- Zn8(NH2)3(OH)2F11 (space group Pm), (101) surface: r2SCAN meta-GGA specific surface energy 0.35 J m-2
- MgF2 (space group Pnma): r²SCAN+rVV10 theoretical band gap 7.88 eV [lab value: MgF2 (P42/mnm): band gap = 12.4 eV (reflectance)]